Calculated properties

- vanadium(III) bromide in No. 15: r2SCAN+U+rVV10 mass density 4.26 g/cm³ [lab value: VBr3 (R-3): density = 4.2 g/cm³ (293 K, pyknometry)]
- ordered Na0.8Li0.2F in No. 139: DFT (PBE) formation energy from the elements -2.72 eV atom⁻¹
- Tl2VBr5 in No. 63: r2SCAN+U+rVV10 volume per atom 32.0 Å^3/atom
- orthorhombic ruthenium diboride: r2SCAN meta-GGA magnetic moment per atom 0.00 Bohr magnetons per atom
- Ga2(BO3)F3 in R32: r2SCAN meta-GGA formation energy from the elements -2.59 eV atom⁻¹
- Co3Sc2F15 in No. 10: r2SCAN+U volume per atom 15.3 Å^3/atom
- tricalcium magnesium disilicate in No. 15: r2SCAN meta-GGA magnetic moment per atom 0.00 Bohr magnetons per atom
- NaMgBi in No. 129: r2SCAN meta-GGA mass density 4.91 g/cm³, cohesive energy Ec 2.22 eV atom⁻¹
- V4C2N in No. 166: r2SCAN meta-GGA volume per atom 9.7 Å^3/atom
- ScAlCO in No. 166: r2SCAN meta-GGA magnetic moment per atom 0.00 Bohr magnetons per atom
- NiCrSe2 in P-3m1: r2SCAN meta-GGA magnetic moment per atom 0.50 Bohr magnetons per atom
- ZrFe3CoP2 in R3m: r2SCAN meta-GGA site magnetic moment (max.) 2.85 μB, saturation magnetic polarisation Js 0.00 T, abs(P(EF)) 0.0 %, energy gain of the FM state over the most stable alternative spin configuration -41 meV per magnetic atom
- RhPb2 in Fddd: r2SCAN meta-GGA volume per atom 22.5 Å^3/atom [lab value: RhPb2 (I4/mcm): volume = 21.64 Å³/atom (diffraction)]
- Cs2LiBiF6 in No. 225, no spin: r2SCAN+rVV10 volume per atom 17.2 Å^3/atom
- Cs2KYCl6 in Fm-3m: r2SCAN+rVV10 volume per atom 33.9 Å^3/atom
- MgTiN2 in No. 166: r2SCAN meta-GGA volume per atom 9.8 Å^3/atom
- Tl2OF2 in No. 62: r2SCAN meta-GGA mass density 9.03 g/cm³, cohesive energy Ec 3.30 eV atom⁻¹ [lab value: Tl2OF2 (cubic perovskite, Pm-3m): density = 7.94 g/cm³ (X-ray density)]
- double perovskite Ba2ScTaO6: Slack's formula on r2SCAN's elastic constants Slack-model lattice thermal conductivity κL at room temperature 22.5 W/m·K
- TlCdVO4 in No. 9: DFT-LDA magnetic moment per atom 0.00 Bohr magnetons per atom
- ScCoPb in No. 194: r2SCAN meta-GGA mass density 9.20 g/cm³, decomposition energy (negative if stable) 166 meV/atom, cohesive energy Ec 4.04 eV atom⁻¹, DOS at EF 0.50 per eV per atom
- Pb5Hg2Br10 in No. 38: r2SCAN+rVV10 magnetic moment per atom 0.00 Bohr magnetons per atom
- KBa in No. 187: DFT (PBE) mass density 2.13 g/cm³, cohesive energy Ec 1.28 eV atom⁻¹, DOS at EF 1.30 per eV per atom
- CsBe4AsP2 in P4/mmm: r2SCAN+rVV10 magnetic moment per atom 0.00 Bohr magnetons per atom
- V2OCl2 in No. 70: r2SCAN+U magnetic moment per atom 0.00 Bohr magnetons per atom